First-principles data

Formula & Symmetry & Case & Method & Remark & Result & observed \\
\hline
W4S7Se & P3m1 & at 1 GPa & GFN1-xTB (tight binding) & - & hole mass (harmonic mean over directions) 0.709 m_e & - \\
Sn3S2Se & I4/mmm & on the lattice of Pb3S2Se & GGA-PBEsol & - & mean distance to the nearest neighbour 2.918 Å; mean distance from the Sn site to its 6 nearest neighbours 2.986 Å & - \\
wurtzite gallium(III) phosphide & - & +1.5% biaxial strain in the (0001) plane, other dimensions held & r2SCAN meta-GGA & - & hole mass (harmonic mean over directions) 0.276 m_e; energy relative to the unstrained cell 6.166 meV/atom; mean in-plane stress, positive in tension 3.142 GPa & unstrained GaP (phase not stated): hole mass = 0.6 m_e (4 K) \\
Ga2B2AsSb3 & Pm & - & HSE06 hybrid DFT & - & calculated band gap 0.00 eV & - \\
Pb2Si6C7Ge & P3m1 & -2.4% biaxial strain in the (0001) plane & rev-vdW-DF2 & - & density of states within about 0.4 eV of the Fermi level 0.156 states/eV per atom; energy relative to the unstrained cell 18.47 meV/atom; mean in-plane stress, positive in tension -8.289 GPa & - \\
Hf2NbN3 & Cmmm & - & r2SCAN meta-GGA & - & formation energy -1.73 eV per atom & - \\
Cu3Au5 & I4/mmm & -0.8% uniaxial strain along [110] & GGA-PBEsol & - & lattice constant a 5.604 Å; lattice constant c 7.658 Å; density 16.23 g/cm³; mean distance to the nearest neighbour 2.748 Å; shortest distance from Cu to its first shell of neighbours 2.748 Å; longest distance from Cu to its first shell of neighbours 2.802 Å & - \\
In2GaAlO6 & R3 & +3% shear strain between [11-20] and [1-100] & GGA-PBEsol & - & calculated band gap 2.09 eV & - \\
Ge2Y2Te5 & P-3m1 & - & rev-vdW-DF2 & - & density 5.739 g/cm³; mean distance to the nearest neighbour 2.991 Å; lattice constant a 4.297 Å; lattice constant c 17.39 Å; mean distance from the Y site to its 6 nearest neighbours 3.088 Å & - \\
alpha-cristobalite SiO2 & P41212 & - & MACE-MPA-0 (machine-learned potential) & - & shear modulus (Hill average) 40.27 GPa; Young's modulus (Hill average) 68.05 GPa; energy relative to the P3221 structure -8.87 meV/atom; Poisson's ratio (Hill average) -0.155; longitudinal speed of sound in a polycrystal 5.754 km/s; transverse speed of sound in a polycrystal 4.333 km/s & shear modulus = 39.1 GPa (single crystal, Brillouin scattering), Young's modulus = 65 GPa (low cristobalite, 296 K), Poisson's ratio = -0.16 (α-cristobalite, average over directions); SiO2 (amorphous): longitudinal speed of sound = 5968 m/s (293 K, fused silica), transverse speed of sound = 3.76 km/s \\
zinc-blende GaAs & F-43m & - & LAK & - & volume 23.9 Å³ per atom & volume = 22.59 Å³/atom (diffraction) \\
Mg6Zn2AlN & P4/mmm & - & GGA-PBE & - & volume 21.7 Å³ per atom & - \\
WFe & Cmmm & - & WC & - & magnetic moment 0.00 μB per atom & - \\
AgMo3 & P4/mmm & - & PW91 & - & density of states within about 0.2 eV of the Fermi level 0.929 states/eV per atom & - \\
In3Al3N5P & P3m1 & on the lattice of Ga3Al3N5P & DFT-LDA & - & density of states within about 0.4 eV of the Fermi level 0.028 states/eV per atom & - \\
carborundum & P63/mmc & - & GFN1-xTB (tight binding) & without LO-TO splitting & highest zone-center phonon 889 cm⁻¹ & SiC (3-layer polytype, F-43m): highest zone-centre phonon = 795 cm⁻¹ (Raman) \\
TiZrGe2O8 & I-4m2 & - & MACE-MPA-0 (machine-learned potential) & - & volume 11.5 Å³ per atom & - \\
CaSrHf2O6 & P4/mmm & - & MACE-MPA-0+D3(BJ) (machine-learned potential) & - & elastic constant C44 64.51 GPa; Poisson's ratio (Hill average) 0.277; longitudinal speed of sound in a polycrystal 6.484 km/s; transverse speed of sound in a polycrystal 3.600 km/s; elastic Debye temperature 497.8 K & - \\
GaAlSb2 & Cm & - & HSE06@PBE & - & calculated band gap 1.07 eV & - \\
TaNiGe2 & I4/mmm & - & GGA-PBEsol & - & formation energy -0.01 eV per atom & - \\
YAl3N4 & P-43m & at 4 GPa & HSE06@PBE & - & calculated smallest direct gap 4.567 eV & - \\
Fe4GeSi3 & R3 & +2% biaxial strain in the (0001) plane & WC & doubtful: the gap is so narrow that the bands may be crossed or inverted & calculated smallest direct gap 0.138 eV & - \\
2H-tungsten(IV) selenide & P63/mmc & +1% biaxial strain in the (0001) plane & GFN1-xTB (tight binding) & - & energy relative to the unstrained cell 2.328 meV/atom; mean in-plane stress, positive in tension 1.947 GPa & - \\
neodymium copper oxide & I4/mmm & -0.75% biaxial strain in the (001) plane & GGA-PBEsol & - & magnetic moment 0.80 μB per atom & - \\
Cs3Rb5O4 & Cm & Cm order with 42% unlike pairs & GGA-PBEsol & - & formation energy -1.02 eV per atom & - \\
tin(IV) sulfide & Fd-3m & +0.5% biaxial strain in the (001) plane & CHGNet 0.3.0 (machine-learned potential) & - & volume 24.9 Å³ per atom & - \\
TiNiAl2 & I4/mmm & +1.5% uniaxial strain along [001] & GGA-PBE & - & density of states within about 0.2 eV of the Fermi level 1.014 states/eV per atom; mean Fermi velocity 2.187 10⁵ m/s; spin polarisation near the Fermi level 13.56 %; largest spin moment on one atom 0.691 μB; energy relative to the unstrained cell -0.031 meV/atom; uniaxial stress, positive in tension 0.019 GPa & - \\
LiSbTe2 & P-3m1 & -3% uniaxial strain along [0001] & GGA-PBEsol & - & lattice constant a 4.297 Å; lattice constant c 6.760 Å; density 5.897 g/cm³; mean distance to the nearest neighbour 2.971 Å; shortest distance from Sb to its first shell of neighbours 3.069 Å; longest distance from Sb to its first shell of neighbours 3.069 Å & - \\
La3In4Cl & I4/mcm & -1.5% biaxial strain in the (100) plane & GGA-PBEsol & - & lattice constant c 11.47 Å; density 7.146 g/cm³; mean distance to the nearest neighbour 2.938 Å; shortest distance from Cl to its first shell of neighbours 2.867 Å; longest distance from Cl to its first shell of neighbours 3.282 Å; strain normal to the (100) plane 0.855 % & - \\
SnSi5C6 & P3m1 & - & PET-OMat-S (machine-learned potential) & - & lowest optical phonon at the zone centre (negative if imaginary) 93.24 cm⁻¹ & - \\
InGa2AlP4 & Pm & +1.5% biaxial strain in the (010) plane, other dimensions held & GGA-PBEsol & - & energy relative to the unstrained cell 5.696 meV/atom; mean in-plane stress, positive in tension 2.696 GPa & - \\
Mg7Ti & Fm-3m & - & GGA-PBEsol & doubtful: it includes the strain energy of another functional's geometry & formation energy 0.10 eV per atom & - \\